compound & space group & case & measured & theory & remark & volume [Å³ per atom] \\
\hline
SiGeN$_2$O & P2$_1$ & - & - & SevenNet-l3i5 (machine-learned potential) & - & 13.1 \\
CeTi$_2$Si$_2$Sb & P4mm & - & - & PBE & - & 20.6 \\
Cs$_4$NBr & P$\bar{4}$3m & - & - & revPBE & - & 70.6 \\
CrB-type CaSi & - & -3% [010] uniaxial strain & unstrained CaSi (Cmcm): volume = 24.22 Å³/atom (diffraction) & SevenNet-l3i5 (machine-learned potential) & - & 23.4 \\
TaSbSe$_5$ & I4mm & - & - & PBE & - & 47.0 \\
SbB$_5$N$_6$ & P3m1 & - & - & GFN1-xTB (tight binding) & - & 7.4 \\
ordered BaZr$_{0.5}$Ti$_{0.5}$O$_3$ & Fm$\bar{3}$m & 2.5 GPa & - & PBE & - & 13.8 \\
half-Heusler LiInSn & F$\bar{4}$3m & - & volume = 24.80 Å³/atom (diffraction) & SCAN & - & 24.9 \\
ordered GaP$_{0.25}$As$_{0.25}$Sb$_{0.5}$ & Pm & -2.4% [100] uniaxial strain & - & SevenNet-l3i5 (machine-learned potential) & - & 25.4 \\
CoPtCu$_2$ intermetallic & P4mm & - & - & EAM (force field) & - & 12.1 \\
hcp Ti & - & +2.25% [0001] uniaxial strain & unstrained Ti (P63/mmc): volume = 17.66 Å³/atom (diffraction) & PET-OMAD-S (machine-learned potential) & - & 16.9 \\
CsGe3P3 & Pmc21 & - & - & SevenNet-l3i5 (machine-learned potential) & doubtful: it relaxed to a cell whose proportions differ from the given one's by over 8% & 26.8 \\